Simulation summary

crystal	symmetry	system	experiment	method	result
alpha-GaGeTe	-	-	-	HSE06	calculated least direct gap 0.91 eV; calculated band gap with spin-orbit coupling 0.82 eV
Gd2HfO5	Cmcm, no. 63	-	-	HSE06	calculated least direct gap 5.59 eV; calculated band gap with spin-orbit coupling 5.41 eV
Cd3SiO5	P4/nmm, no. 129	-	-	HSE06	calculated least direct gap 2.52 eV
Lu2Mg3O6	Fddd	-	-	HSE06	calculated least direct gap 5.81 eV
PbAs2O6	P-31m, no. 162	-	density = 6.42 g/cm³ (288 K)	HSE06	calculated least direct gap 4.39 eV; calculated band gap with spin-orbit coupling 3.82 eV; density 6.59 g/cm³; energy above competing phases -62 meV/atom
Sn3O2Br2	C2/m, no. 12	-	-	HSE06	calculated least direct gap 2.43 eV; calculated band gap with spin-orbit coupling 2.16 eV
YbAl2O4	P2_1, no. 4	-	-	HSE06	calculated least direct gap 1.67 eV; calculated band gap with spin-orbit coupling 1.07 eV; density 5.26 g/cm³
Li5SbTe	P4/mmm, no. 123	-	-	HSE06	calculated least direct gap 2.09 eV; calculated band gap with spin-orbit coupling 1.15 eV
RbHfON	Pbca, no. 61	-	-	r2SCAN+rVV10	calculated least direct gap 2.39 eV
K2Sr3O4	R-3m	-	-	HSE06	calculated least direct gap 2.91 eV
Li3MgSiN3	Pbca, no. 61	-	-	HSE06	calculated least direct gap 4.28 eV
B-Ta2O5	C2/c	-	Ta2O5 (Amm2): band gap = 4.0 eV (powder, diffuse reflectance)	r2SCAN	calculated least direct gap 3.85 eV
ZrRuPo	F-43m, no. 216	-	-	HSE06	calculated least direct gap 0.49 eV
K2S	P-62m	-	-	HSE06	calculated least direct gap 3.13 eV
NH4Mg3AlSi3O10(OH)2	P2_1, no. 4	-	-	HSE06	calculated least direct gap 6.37 eV; density 2.53 g/cm³; energy above competing phases -12 meV/atom
TiGe2F8	Pc, no. 7	-	-	HSE06	calculated least direct gap 4.32 eV; calculated band gap with spin-orbit coupling 4.31 eV
Mg2VN3	P-1	-	-	r2SCAN	calculated least direct gap 1.45 eV
BeAl2SiO6	Pnma	-	-	HSE06	calculated least direct gap 7.93 eV
InGeSe	R-3m, no. 166	-	-	HSE06	calculated least direct gap 0.69 eV; calculated band gap with spin-orbit coupling 0.66 eV
Li5TiN3	Pmm2, no. 25	no spin	-	r2SCAN	calculated least direct gap 1.40 eV
AgMgBeAlTe4	I-4, no. 82	-	-	HSE06	calculated least direct gap 2.71 eV
KPtGa2	P2_1/c, no. 14	-	-	HSE06	calculated least direct gap 0.22 eV
chalcostibite CuSbS2	-	-	smallest direct gap = 1.45 eV (powder, diffuse reflectance)	HSE06	calculated least direct gap 1.67 eV
ZrSnO3	P21/c	-	-	HSE06	calculated least direct gap 3.15 eV; calculated band gap with spin-orbit coupling 3.00 eV; density 6.02 g/cm³; energy above competing phases 44 meV/atom
ZnB2O4	I-4, no. 82	-	ZnB2O4 (phase not stated): density = 4.2 g/cm³ (single crystal)	HSE06	calculated least direct gap 7.32 eV; density 4.32 g/cm³; energy above competing phases 50 meV/atom
KSiH3S	P2_1/c, no. 14	-	-	HSE06	calculated least direct gap 4.81 eV; density 1.38 g/cm³; energy above competing phases -18 meV/atom
CaNb2Se4	Pbcm, no. 57	-	-	HSE06	calculated least direct gap 1.21 eV; calculated band gap with spin-orbit coupling 1.01 eV
Mg3WN4	Pnma, no. 62	-	-	HSE06	calculated least direct gap 4.41 eV
Be2SeS	I-42d, no. 122	-	-	r2SCAN	calculated least direct gap 3.28 eV
Cu2HfO3	Cm, no. 8	-	-	HSE06	calculated least direct gap 3.14 eV; calculated band gap with spin-orbit coupling 3.10 eV; density 7.18 g/cm³; energy above competing phases 70 meV/atom
Sc3AsS3	Pm-3m, no. 221	-	-	HSE06	calculated least direct gap 0.49 eV; calculated band gap with spin-orbit coupling 0.42 eV
Al2TeO6	P42/mnm	-	-	HSE06	calculated least direct gap 4.29 eV; calculated band gap with spin-orbit coupling 4.30 eV